First-principles data

DFT (LDA) gives Sr$_2$ZrSnO$_6$ (P4/mmm) a heat of formation of -3.1 eV/atom. SevenNet-0+D3(BJ) (machine-learned potential) predicts that La$_2$GeSiO$_7$ (Cm) has a wavenumber of the lowest-lying optical phonon at the Brillouin zone centre (negative if imaginary) of 55.19 1/cm. DFT-r2SCAN predicts that GaScO$_3$ (R32) has an average electron effective mass of 0.48 mₑ. DFT-PBE gives SnRuSr<sub>2</sub>O<sub>6</sub> (I4/m) (uniaxial [110] strain of +4.5%) a density of states N(E) averaged over approximately E$_F$ ± 0.2 eV of 0.397 states/eV per atom, a spin polarization near the Fermi level of -99.57 % and a highest spin moment of any atom of 1.360 μ_B. SCAN predicts that CoIr$_2$NiSi$_4$ (Pm) (at 12 GPa) has a density of states N(E) averaged over approximately E$_F$ ± 0.2 eV of 0.373 states/eV per atom. DFT-r2SCAN predicts that ScYAl$_2$N$_4$ (P4/mmm) has a direction-averaged hole mass m$_h$ (harmonic mean) of 0.335 mₑ. DFT-PBE predicts that HgBa$_2$Ca$_2$Pd$_3$O$_8$ (P4/mmm) (remark: doubtful: it includes the strain energy of another functional's geometry) has a heat of formation of -1.6 eV/atom. DFT-PBEsol gives cubic CsPbBr3 (Pm-3m) a direction-averaged hole mass m$_h$ (harmonic mean) of 0.134 mₑ, a VRH shear modulus G of 8.71 GPa, a polycrystalline Young's modulus (Hill) of 23.02 GPa, a second-order elastic constant C$_{11}$ of 51.41 GPa and a second-order elastic constant C$_{12}$ of 6.39 GPa. In the lab, CsPbBr3 (Pnma) shows a hole mass of 0.26 m_e (angle-resolved photoelectron spectroscopy) and a Young's modulus of 15.8 GPa. DFT-PBE predicts that ScGaAl2N4 (P-42m) has an average electron effective mass of 0.31 mₑ. DFT (LDA) gives Cu$_2$ScGaO$_4$ (P$\bar{3}$m1) a computed minimum direct band gap of 1.284 eV. DFT-PBE gives A-type Pr$_2$O$_3$ (P$\bar{3}$m1) (-4.5% uniaxial strain along [1-100]) a lattice parameter a of 3.733 angstrom, a c-axis lattice parameter of 6.107 angstrom, a D$_{calc}$ of 7.175 g/cc, an average distance from each atom to its closest neighbor of 2.326 angstrom, a shortest center-to-vertex distance in the Pr coordination polyhedron of 2.289 angstrom and a longest Pr–X distance (X = first-shell neighbor) of 2.756 angstrom. In experiments on unstrained Pr2O3 (La2O3 type, P-3m1), a = 3.86, c = 6.018 Å. In experiments on unstrained Pr2O3 (hexagonal, P-3m1), the density is 6.9 g/cm³ (298 K). WC gives Ge (P6$_3$/mmc) a wavenumber of the lowest-lying optical phonon at the Brillouin zone centre (negative if imaginary) of -37.06 1/cm. PBE+D3(BJ) gives Bi$_5$SbTe$_6$ (P3m1) (-0.75% biaxial strain in the (0001) plane) a lattice parameter a of 4.368 angstrom, a c-axis lattice parameter of 23.96 angstrom, a D$_{calc}$ of 8.106 g/cc, an average distance from each atom to its closest neighbor of 3.079 angstrom, a shortest center-to-vertex distance in the Bi coordination polyhedron of 3.051 angstrom and a longest Bi–X distance (X = first-shell neighbor) of 3.244 angstrom. rev-vdW-DF2 predicts that SiCl$_3$ (C2/m) has a wavenumber of the lowest-lying optical phonon at the Brillouin zone centre (negative if imaginary) of 26.93 1/cm. DFT-PBEsol gives Cd$_2$ZnS$_2$Se (Imm2) (+1% uniaxial strain along [100]) a computed minimum direct band gap of 1.044 eV. PET-OMat-S (machine-learned potential) gives AlBN$_2$ (R3m) (+1% biaxial strain in the (0001) plane) a volume of 8 Å³ per atom.